{"formula": "hawleyite (CdS)", "case": "biaxially strained by -1% in the (110) plane", "xc": "DFT (PBEsol)", "remark": "without LO-TO splitting", "highest optical phonon frequency at Γ [cm^-1]": 240, "experimental value": "CdS (F-43m): highest zone-centre phonon = 246 cm⁻¹ (film, 4.1 nm, 100 K, in situ resonant Raman)"}
{"formula": "hexagonal SnGe₃ (tin germanide)", "sg": "P-6m2", "case": "biaxially strained by -1% in the (0001) plane", "xc": "DFT (r2SCAN)", "strain perpendicular to the (0001) plane [%]": 0.367}
{"formula": "rhombohedral AgNaClBr", "sg": "R3m", "case": "(0001)-plane biaxial strain: +3%, cell clamped out of plane", "xc": "DFT (PBE)", "E(ε) − E(0) [meV atom⁻¹]": 7.203, "mean in-plane stress σ∥ (positive = tensile) [GPa]": 1.609}
{"formula": "hexagonal Zr₂Mn₁₂As₇ (zirconium manganese arsenide)", "sg": "P-6", "xc": "DFT (PBE)", "max. atomic spin moment ms [Bohr magnetons]": 3.080}